Simulation summary

## MgZrAuPd (F-43m)
HSE06 results
remark: without LO-TO splitting
top optical phonon: 249 cm⁻¹

## MgZnTe2 (Pmc21)
evGW0@r2SCAN results
calculated band gap: 3.13 eV

## C1 Sn3 (R$\bar{3}$m, rhombohedral)
LDA results
calculated band gap: 0.00 eV

## Al2 Lu3 O2 Y3 (Fmmm, orthorhombic)
OFR2 results
remark: doubtful: the cell and its end members may not have kept one structure
energy of mixing from Y3AlO and Lu3AlO in the Pm-3m structure: 0.155 meV/atom

## ordered In$_{0.2}$Ga$_{0.8}$N (R3m, rhombohedral)
LDA results
calculated band gap: 0.69 eV
experiment: In0.2Ga0.8N (alloy, P63mc): band gap 2.58 eV (film, 51 nm, band-edge photoluminescence peak)

## Mo1 Pt3 (Pmmn, orthorhombic), +1.6% biaxial strain in the (100) plane
r2SCAN results
lattice constant a: 4.509 Å
lattice constant b: 5.569 Å
lattice constant c: 4.933 Å
density: 18.27 g/cm³
mean distance to the nearest neighbour: 2.736 Å
shortest distance from Pt to its first shell of neighbours: 2.715 Å

## C2 Si1 Ti1 (R3m, rhombohedral), at 3 GPa
r2SCAN results
lattice constant a: 3.167 Å
lattice constant c: 15.95 Å
density: 3.594 g/cm³
mean distance to the nearest neighbour: 1.921 Å
shortest distance from Si to its first shell of neighbours: 1.888 Å
longest distance from Si to its first shell of neighbours: 1.917 Å

## Sc2HfN3 (I4/mmm)
SevenNet-l3i5 (machine-learned potential) results
energy of formation: -1.96 eV per atom